Simulation summary

We ran r2SCAN+U on Cu7MnCr8O32 [P-1] (remark: the magnetic order is undecided) and found that its net magnetic moment μ is 0.00 μ_B/atom. When the (221) surface of L12 titanium trialuminide [Pm-3m] is calculated with r2SCAN, the surface energy is 1.40 J/m2. We ran PBEsol on the (130) surface of AlZr4N2 [Cmcm] and found that its surface energy is 1.80 J/m2. When the (151) surface of Sc3MgIn [Cmcm] is calculated with r2SCAN, the E_vac − EF is 3.82 eV. We ran PBEsol on O'3-sodium nickelate [C2/m] and found that its cell volume per atom is 9.8 Å3/atom. When NaNiO2 (C2/m) is measured, the volume is 9.98 Å³/atom (diffraction). We ran r2SCAN on Li in an interstitial position (Li_i) in B20 cobalt monosilicide and found that its Li–host binding energy for a single guest atom is -4.12 eV, its single-Li insertion potential is -4.12 V, its ΔV on adding one Li atom is 11.1 Å^3 and its difference in total cell magnetic moment (with minus without one interstitial Li atom) is 0.00 Bohr magnetons. We ran r2SCAN+rVV10, against HSE06's band edges on interstitial P in Bi2S3 [Pnma] and found that its donor ionization energy is 0.47 eV and its acceptor ionisation energy (EA − EV) is 1.51 eV. We ran HSE06 on orthorhombic perovskite praseodymium indate (remark: 4f moments left out) and found that its net magnetic moment μ is 0.00 μ_B/atom. When a neutral O vacancy in La2CoO4 [P42/ncm] (O-rich) is calculated with r2SCAN+U, the energy of formation is 5.34 eV. We ran r2SCAN on interstitial Mg in Tb4Pb2C [I4/mmm] (remark: 4f moments left out) and found that its Mg–host binding energy for a single guest atom is -0.74 eV, its single-Mg insertion potential is -0.37 V, its ΔV on adding one Mg atom is 14.5 Å^3 and its difference in total cell magnetic moment (with minus without one interstitial Mg atom) is 0.00 Bohr magnetons. We ran HSE06 on Ti2MnSr3O9 [P-3m1] and found that its theoretical min. direct gap is 3.48 eV and its bandgap calculated with spin–orbit coupling (SOC) is 3.37 eV. We ran r2SCAN with independent particles and HSE06's gap, at long wavelengths on CaGaO4B [Ccc2] (gap: HSE06, wavelength: 589, thickness: 500) and found that its long-wavelength refractive index (IPA) is 1.62 and its independent-particle birefringence Δn in the long-wavelength limit is 0.029. When Bi2Sn3Te6 [R-3m] is calculated with r2SCAN+rVV10, the formation energy from the elements is -0.28 eV/atom. We ran r2SCAN+rVV10 on LaInSe3 [Pnma] and found that its net magnetic moment μ is 0.00 μ_B/atom. We ran r2SCAN+rVV10 on Hg2Tl7 [C2/m] and found that its ⟨γ⟩_Wulff is 0.479 J/m2, its surface area fraction of the dominant form on the equilibrium crystal shape is 24 %, its flatness of the Wulff polyhedron is 1.01, its Wulff shape elongation is 1.02, its particle sphericity from the Wulff construction is 0.94 and its ΔEf (5 nm particle) is 0.106 eV/atom. When TaON [C2/m] (start: r²SCAN) is calculated with G0W0@r2SCAN, the smallest direct quasiparticle gap from G0W0 on top of r2SCAN is 3.74 eV and the direct QP gap minus fundamental QP gap (G_0W_0 from r2SCAN) is 0.25 eV. When it is measured, the smallest direct gap is 2.59 eV (powder, optical). We ran G0W0 with the Bethe-Salpeter equation (from r2SCAN) on Ruddlesden-Popper Sr2TiO4 [I4/mmm] and found that its lowest direct exciton energy (G0W0+BSE) is 3.87 eV and its theoretical excitonic binding energy entering the optical bandgap is 0.43 eV. We ran r2SCAN+rVV10 on the (110) surface of PN9S [P21/c] and found that its surface energy is 0.11 J/m2. When cadmium diarsenide [I4122] is calculated with HSE06, the theoretical bandgap energy is 0.92 eV. When CdAs2 (I4122) is measured, the band gap is 1.0 eV (tetragonal). When grossite (CA2) is calculated with HSE06, the min[E_CB2(k) − E_CB1(k)] for k near the CBM (HSE06, up to 5 eV) is 2.49 eV. When In2MgTh [P4/mmm] is calculated with r2SCAN, the γ (most stable face and termination) is 0.92 J/m2. When MoO5P [Cc] is calculated with r2SCAN+U, the cell volume per atom is 12.4 Å3/atom. Experimentally, it has a volume of 12.23 Å³/atom (300 K, diffraction). We ran r2SCAN+rVV10 on the (100) surface of rocksalt magnesium selenide and found that its ionization potential (IP) is 5.53 eV. We ran r2SCAN on Ir3Ti5 [P4/mmm] and found that its net magnetic moment μ is 0.00 μ_B/atom. We ran r2SCAN on aluminium sulphide [Cc] and found that its bulk elastic modulus is 36 GPa. We ran r2SCAN+rVV10 on the (0001) surface of MoSeS [P-3m1] and found that its surface energy is 0.18 J/m2. When CdCu2GeSeS3 [Pmn21] is calculated with HSE06, the theoretical min. direct gap is 1.46 eV, the bandgap calculated with spin–orbit coupling (SOC) is 1.45 eV, the crystallographic density Dx is 4.84 g/cm³ and the E_hull (compound itself excluded from the hull) is 8 meV/atom. We ran r2SCAN on the (010) surface of IrTi3O [Cmcm] and found that its E_vac − EF is 3.59 eV. When wurtz-stannite GaCd2AgS4 is calculated with r2SCAN+rVV10, the formation energy from the elements is -0.70 eV/atom. When cubic strontium titanium oxide [Pm-3m] (non-spin-polarized) is calculated with r2SCAN, the theoretical bandgap energy is 2.26 eV. Experimentally, SrTiO3 (cubic perovskite, Pm-3m) has a band gap of 3.3 eV (indirect, approximate). We ran HSE06 on Cu3CsO2 [P-3m1] and found that its theoretical bandgap energy is 2.74 eV. We ran HSE06 on HfGe2O6 [C2/c] and found that its net magnetic moment μ is 0.00 μ_B/atom.